DFT results

| crystal | space group | case | theory | remark | atomic volume [Å3/atom] | experiment |
|---|---|---|---|---|---|---|
| HfVTi₂O₈ | #89 | - | PET-OMat-S (machine-learned potential) | - | 10 | - |
| iron | #225 | - | GGA-PBEsol | doubtful | 10 | Fe (Im-3m): volume 11.64 Å³/atom (10 K, diffraction) |
| diamond-cubic germanium | - | at a pressure of 8 GPa | Tersoff (force field) | - | 21 | Ge (Fd-3m) at ambient pressure: volume 22.63 Å³/atom (diffraction) |
| TaSiC2 | P3m1 | +3% biaxial strain in the (0001) plane | PET-OMat-S (machine-learned potential) | - | 13 | - |
| K2CuBiI6 | Fm-3m | - | GGA-PBEsol | - | 39 | - |
| L12 TiPt3 | Pm-3m | +2.4% biaxial strain in the (001) plane | r²SCAN | - | 15 | unstrained TiPt3 (Pm-3m): volume 14.80 Å³/atom (diffraction) |
| SnPbSi₂Ge₄ | #6 | - | GGA-PBE | - | 26 | - |
| In₂Y₃Al₃N₈ | #6 | - | GGA-PBE | - | 14 | - |